compound	symmetry	system	functional	remark	result	experiment
LiNaS2	P3m1	-	TASK	-	hole effective mass (harmonic mean over directions) 1.318 m_e	-
NV4	Pm-3m	-	BLYP	-	formation energy -0.42 eV atom⁻¹	-
Cs2CuF6Ni	P4/mmm	-	PBE+U	-	total magnetic moment per atom 0.00 μB/atom	-
Ge3Si7	Cm	biaxially strained by +1% in the (100) plane	LDA	-	hole effective mass (harmonic mean over directions) 0.164 m_e	-
PdPt2Ti	P4mm	in the unit cell of TiCo2Pd	MACE-MPA-0 (machine-learned potential)	-	lowest q = 0 optical phonon frequency ν_opt (minus sign if imaginary) 113.5 cm^-1	-
Co2EuGe2	I4/mmm	-	PBE	-	mean atomic volume 16.7 Å³/atom	-
Au3Pt4	R3m	uniaxial [0001] strain of +1%	EAM (force field)	-	mean atomic volume 16.9 Å³/atom	-
Ag2Mg	Immm	uniaxial [001] strain of -2.25%	EAM (force field)	doubtful: it relaxed to a cell whose proportions differ from the given one's by over 8%	mean atomic volume 18.5 Å³/atom	-
B2 AlRu	Pm-3m	-	PBEsol	-	density 8.063 g/cc; mean NN distance 2.578 Å; lattice parameter a 2.977 Å; average nearest-neighbor distance at the 12-coordinate Al site 2.711 Å	density = 7.95 g/cm³ (B2), a = 2.992 Å (diffraction)
MgPbS2	Pmmn	uniaxial [100] strain of +1%	PBEsol	-	largest S–ligand distance in the first coordination shell 3.045 Å; ⟨ε_⊥⟩ -0.279 %	-
AlGaO3	R32	-	SevenNet-l3i5 (machine-learned potential)	-	formation energy -2.41 eV atom⁻¹	-
Br4CsFe	P4/mmm	-	r2SCAN	doubtful	conduction-band effective mass 2.83 m_e	-
GePdPtSi	Pm	biaxially strained by +3% in the (010) plane	r2SCAN	-	average DOS within approximately ±0.2 eV of the Fermi level 0.253 states/eV per atom	-
AlAuLa2Se5	P3m1	-	rev-vdW-DF2	-	calculated band gap 0.00 eV	-
Be3Cd3SSe5	P3m1	-	HSEsol	-	calculated lowest direct bandgap 1.753 eV	-
C3NbTaW	Imm2	-	PBEsol	-	mean atomic volume 10.7 Å³/atom	-